DFT results

At the AM05 level, neutral Ge on the Sn site (Ge_Sn) in GeO₄Sn in Cmmm (24 atoms per supercell, pure elements as reference) (remark: doubtful: it includes the strain energy of another functional's geometry) shows an E_f of -0.01 eV.
According to PBE+D3(BJ), a neutral Br interstitial (Brᵢ) in α-BeBr₂ (cell size N_atoms = 30) has a maximum host-atom displacement Δr_max of 1.479 angstrom.
At the DFT (r2SCAN) level, the N₂OTi₂Zr (110) surface in I4mm (6.6 Å slab) shows a vacuum work function of 2.19 eV.
According to WC, Ca₄Cl₅F₃ in P4̄3m has an electron effective mass of 0.88 m₀.
At the DFT (PBE) level, a nanosheet of HSi₃ shows an E_vac − E_VBM of 4.66 eV.
According to DFT (LDA), the FeB-type HfSi (100) surface in Pnma (6.8 Å slab) has a vacuum work function of 3.17 eV.
When the (110) surface of AlSb (F-43m) is measured, the ionisation energy is 5.22 eV (single crystal, (110) face, 2e+17 carriers per cm³, 300 K, p-type, photoemission threshold). At the DFT (LDA) level, the (110) surface of AlSb in F-43m (17.6 Å film) shows an E_vac − E_VBM of 4.99 eV.
At the AM05 level, a neutral interstitial H atom (Hᵢ) in S₂Sn in I4̄2d (30-atom supercell, Sn-rich conditions) (remark: doubtful: it includes the strain energy of another functional's geometry) shows an E_f of 0.67 eV.
According to DFT (PBEsol), L11 CuNi (remark: doubtful) has a DOS near EF (about ±0.2 eV) of 0.860 states/eV per atom.
At the DFT (r2SCAN) level, a P-for-C substitution (P_C) (site 3 of 4) in C₄GeSi₃Sn₂ in Cm (sublattice concentration 1/12) shows a DOS near EF (about ±0.4 eV) of 0.130 states/eV per atom.
According to MACE-MPA-0 (machine-learned potential), the (110) surface of cubic K3Sb in Fm-3m (8.7 Å film) has a surface formation energy of 0.24 J m-2.
At the r²SCAN+D3(BJ) level, an Al-for-Sn substitution (Al_Sn) in PtSSe₃Sn in Pm (with 25% aluminum) shows a calculated max. energy gap near EF of 0.372 eV and a calculated energy separation between the highest filled and lowest empty states of 0.000 eV.
At the DFT (PBEsol) level, the CuLaOSe (100) surface in P4/nmm (8.1 Å slab) (remark: doubtful: it includes the strain energy of another functional's geometry) shows a surface formation energy of 0.79 J m-2.
According to optB88-vdW, Cs2HfCl6 in Fm-3m (remark: doubtful: it includes the strain energy of another functional's geometry) has a formation energy per atom of -2.35 eV atom⁻¹.
According to PBEsol+D3, a sheet of InGaSe2 in P3m1 (1 layer) (remark: doubtful) has an electron affinity (EA) of 4.32 eV.
According to HSE06@PBE, the β-Ga₂O₃ (100) surface in C2/m (11.9 Å slab) has an E_vac − E_VBM of 8.39 eV.
In experiments on NNaO2 (Imm2), the volume is 13.83 Å³/atom (diffraction). According to PBE+D3(BJ), ferroelectric NNaO₂ has an atomic volume of 13.4 Å³ per atom.
According to DFT (PBEsol), RbNa3 in Fm-3m has an atomic volume of 47.1 Å³ per atom.
According to PBE+D3(BJ), a nanosheet of MoS₃Se₃W₂ in Cm (layer number N = 1) has a formation energy per atom of -0.67 eV atom⁻¹.
In the lab, CSi (P63mc) shows a volume of 10.34 Å³/atom (diffraction). At the DFT (PBEsol) level, 2H-CSi in P6₃mc shows an atomic volume of 10.4 Å³ per atom.
At the r²SCAN+rVV10 level, a nanosheet of PbSb₂Te₄ in R3̄m (layer number N = 1) shows an electron affinity (EA) of 4.26 eV.
According to DFT (PBEsol), InO₇Si₂Y in C2 has a K0 of 147 GPa.
At the DFT (PBEsol) level, a neutral vacant N site (Va_N) (site 4 of 5) in N₅Nb₅TaZr₂ in Pmm2 (26 atoms per supercell, pure elements as reference) shows an E_f of 3.06 eV.
At the hybrid DFT (HSE06) level, the MnO₄W (001) surface in P2/c (5.0 Å slab) shows a maximum site-projected spin moment of 4.496 μ_B.